Computed values

With DFT (PBEsol), we obtain for the iron nickel boride FeNiB₂ (Pmc2₁, No. 26) a density of electronic states g(E) within roughly 0.4 eV on either side of the Fermi level of 0.414 states/eV per atom.
Calculations on WSiGe (P4/mmm) (1 + 1 superlattice) with SevenNet-0 (machine-learned potential) yield a cell volume per atom of 14.6 Å3/atom.
With DFT (PBE), we obtain for B2 In1 N4 Sc1 (P3m1, No. 156) (superlattice period 2 + 2) a hole eff. mass (directional harmonic avg.) of 0.791 mₑ.
Calculations on Cr3Si-type Nb₃Sb with PW91 yield a cell volume per atom of 18.5 Å3/atom. As measured, it has a volume of 18.19 Å³/atom (diffraction).
Calculations on the gallium scandium arsenide GaScAs₂ (R3m, No. 160) with mBJ yield a hole eff. mass (directional harmonic avg.) of 0.366 mₑ.
Calculations on the cesium palladium platinum carbide Cs₄PdPtC₄ (P3̄m1, No. 164) (superlattice period 1 + 1) with DFT-LDA (remark: doubtful) yield a conduction-band effective mass of 0.42 mₑ.
With DFT (PBE), we obtain for PbSnSTe (R3m) an enthalpy of formation of -0.39 eV atom⁻¹.
With DFT (PBE), we obtain for ordered TaAs₀.₂₅P₀.₇₅ (Cm, No. 8) a cell volume per atom of 16.3 Å3/atom.
With DFT-LDA, we obtain for a two-dimensional structure of Cr1 I1 P1 (bilayer, 0° twist, P atop Cr) a density of electronic states g(E) within roughly 0.2 eV on either side of the Fermi level of 0.648 states/eV per atom, a spin polarisation in the vicinity of the Fermi level of 67.04 %, a largest single-site spin moment (m_max) of 2.063 μB and an interlayer binding energy of the bilayer of 0.527 J m⁻².
Calculations on AgTaO3 (R-3c) with MACE-MPA-0 (machine-learned potential) yield a cell volume per atom of 12.5 Å3/atom. When AgTaO3 (R3c) is measured, the volume is 12.10 Å³/atom (diffraction).
Calculations on Br4 Cl1 Cs2 I1 Sn2 (P4/mmm, No. 123) (superlattice period 1 + 1) with MS2 yield a theoretical energy gap of 0.59 eV.
With PET-MAD-S 1.6 (machine-learned potential), we obtain for Al1 As2 Ga1 In2 Sb2 (Pmm2, No. 25) (superlattice period 2 + 2) a cell volume per atom of 28.7 Å3/atom.
Calculations on ordered In₀.₅Ga₀.₅As (Pmc2₁, No. 26) with MACE-MPA-0 (machine-learned potential) yield a cell volume per atom of 26.8 Å3/atom.
With PET-OMat-S (machine-learned potential), we obtain for the nickel ruthenium silicide NiRuSi₄ (P4/mmm, No. 123) (superlattice period 1 + 1) an enthalpy of formation of -0.35 eV atom⁻¹.
Calculations on ordered Ba₀.₅Sr₀.₅O₂ (Pmmn, No. 59) (superlattice period 2 + 2) with DFT (PBEsol) yield a conduction-band effective mass of 0.58 mₑ.
Calculations on Sn2GeSi (P-4m2) with SevenNet-0 (machine-learned potential) yield an enthalpy of formation of 0.09 eV atom⁻¹.